DFT results

[DFT-PBEsol] SrBi2O6 (space group P-31m), Ru substituting for Bi, 1 in 6: total spin moment ms of the cell = 3 Bohr magnetons, maximum local spin moment = 1.411 Bohr magnetons
[DFT (r2SCAN)] CuAl2O4 (space group Fd-3m), neutral O vacancy, 28-atom cell, from the pure elements: formation energy E_f = 3.58 eV
[DFT-PBEsol] TiPdP (space group No. 62): lattice constant a = 6.233 Å, unit-cell edge length b = 3.687 Å, c-axis lattice parameter = 7.287 Å, density = 7.347 g/cm³, mean nearest-neighbour distance = 2.421 Å, shortest interatomic distance = 2.347 Å
[DFT (r2SCAN)] Zr3W3N4 (space group C2), (100) surface, 3.9 Å film: density of states within about 0.2 eV of the Fermi energy = 0.540 states/eV per atom
[r2SCAN+SOC] ZrAsS (space group Immm), (100) surface, 7.2 Å film: E_vac − EF = 4.27 eV
[DFT (r2SCAN)] V2MoPd (space group P4/mmm), (110) surface, 8.7 Å film: mean nearest-neighbour distance = 2.510 Å, film thickness (nucleus to nucleus) = 6.419 Å, shortest interatomic distance = 2.474 Å
[DFT (r2SCAN)] BaCu2PdO4 (space group No. 40): density of states within about 0.4 eV of the Fermi energy = 0.435 states/eV per atom
[DFT-PBEsol] CoIn2O4 (cobalt indate) (space group No. 227), neutral v_In defect, periodic cell with 28 atoms: density of states within about 0.4 eV of the Fermi energy = 0.379 states/eV per atom, spin polarisation near the Fermi level = -98.31 %, total spin moment ms of the cell = 15 Bohr magnetons, maximum local spin moment = 2.694 Bohr magnetons
[DFT-PBEsol] RbGaSbH (space group No. 156), (11-20)-oriented surface, film 6.5 angstroms in thickness: E_surf = 0.41 J m-2
[MVS] Pd8Ag, (100)-oriented film, t_film ≈ 8 Å, surface ∥ parent {110}_cubic, outermost Pd → Au: E_vac − EF = 4.82 eV
[MACE-MPA-0+D3(BJ) (machine-learned potential)] Rb6BiAsS8 (space group P-43m): ΔEf = -0.89 eV atom⁻¹
[SG4] RhPd2Cu9 (space group No. 123), Pt_Pd defect, 1 out of 8: density of states within about 0.4 eV of the Fermi energy = 0.613 states/eV per atom
[BEEF-vdW] Sr2LaFe3O9 (space group No. 164): volume = 11.7 Å3/atom
[r2SCAN+SOC] Ti4MoIr3 (space group I4/mmm), (100) surface, 6.6 Å film: E_vac − EF = 4.57 eV
[DFT (r2SCAN)] α-La2W2O9, Ti_La defect (site 1 of 2), 1 out of 4: computed E_LUMO − E_HOMO = 0.701 eV
[BLYP] TiW2Mn (space group No. 216), (110)-oriented surface, film 10.8 angstroms in thickness: density of states within about 0.2 eV of the Fermi energy = 0.922 states/eV per atom, spin polarisation near the Fermi level = 2.05 %, maximum local spin moment = 2.103 Bohr magnetons
[r2SCAN+D3(BJ)] NaGaAs (space group No. 12), neutral Ga_As defect, 36-atom supercell, elemental reference states (remark: doubtful: it includes the strain energy of another functional's geometry): formation energy E_f = 2.18 eV
[DD-RSH-CAM] MgGa2HfO6 (space group R3): computed largest spacing between adjacent energy levels near the Fermi level = 6.750 eV, computed E_LUMO − E_HOMO = 6.750 eV
[r2SCAN+D3(BJ)] CdZn3SnO6 (space group No. 160), neutral Sn_Zn defect (site 2 of 3), 33-atom supercell, elemental reference states: formation energy E_f = -0.20 eV
[DFT-PBEsol] MnAl6Si2 (space group No. 189), (10-10)-oriented surface, film 17.7 angstroms in thickness: density of states within about 0.2 eV of the Fermi energy = 0.416 states/eV per atom
[DFT (LDA)] PtNi5 (space group P4/mmm), (101) surface, 12.5 Å film: net magnetization = 0.59 Bohr magnetons per atom
[DFT-PBEsol] BaSr2Sc2O6 (space group I4/mmm), (101) surface, 8.0 Å film: E_surf = 0.69 J m-2
[optB86b-vdW] Sr3NbAl2O9 (space group No. 164), neutral v_Sr defect (site 2 of 2), periodic cell with 45 atoms: density of states within about 0.4 eV of the Fermi energy = 0.456 states/eV per atom
[vdW-DF-cx] Ni3In (space group P63/mmc), Sb substituting for In, 1 in 6: density of states within about 0.4 eV of the Fermi energy = 1.210 states/eV per atom, maximum local spin moment = 0.001 Bohr magnetons
[PET-MAD-S 1.6 (machine-learned potential)] KF (potassium fluoride) (space group No. 194): volume = 18.8 Å3/atom; vs experiment: KF (Fm-3m): volume = 19.11 Å³/atom (diffraction)
[EAM (force field)] FeNi2 (space group No. 63): modulus of rigidity (Hill average) = 129.6 GPa, aggregate Young's modulus Y (VRH) = 332.1 GPa, Voigt-Reuss-Hill Poisson ratio ν_VRH = 0.282, longitudinal sound velocity vl (polycrystalline) = 6.835 km/s, speed of sound (shear waves, polycrystal) = 3.768 km/s, θD from the mean sound velocity = 570.8 K
[DFT-PBEsol] CaMn2Bi2 (space group No. 11) (remark: not the ground state): volume = 23.5 Å3/atom
[MS2] TiBi (space group No. 198) (remark: doubtful: it includes the strain energy of another functional's geometry): ΔEf = -0.22 eV atom⁻¹
[DFT-PBEsol] Pt2Ni12Si7 (space group P-6), Co substituting for Ni (site 4 of 4), 8.33% Co: density of states within about 0.4 eV of the Fermi energy = 0.507 states/eV per atom, spin polarisation near the Fermi level = -2.13 %, total spin moment ms of the cell = 0.332 Bohr magnetons, maximum local spin moment = 0.406 Bohr magnetons
[optB86b-vdW] Pt2SnBi (space group No. 187), (11-20)-oriented surface, film 10.6 angstroms in thickness: E_vac − EF = 4.60 eV
[r2SCAN+rVV10] NbCo4Cu (space group F-43m), neutral Co-on-Cu antisite, 24-atom cell: density of states within about 0.4 eV of the Fermi energy = 0.993 states/eV per atom, spin polarisation near the Fermi level = -50.70 %, total spin moment ms of the cell = 23.69 Bohr magnetons, maximum local spin moment = 1.772 Bohr magnetons
[DFT (LDA)] BaCu8P4 (space group No. 2), (100)-oriented surface, film 10.1 angstroms in thickness: density of states within about 0.2 eV of the Fermi energy = 0.367 states/eV per atom